In experiments on CrCl3 (R-3), the saturation moment per atom is 0.72 μB (in a saturating field, magnetometry). At the r2SCAN+U level, hexagonal CrCl3 in P6_3/mcm shows a net magnetic moment μ of 0.0 μB per atom.
At the r2SCAN level, monoclinic PaTaO5 in C2/c shows a net magnetic moment μ of 0.0 μB per atom.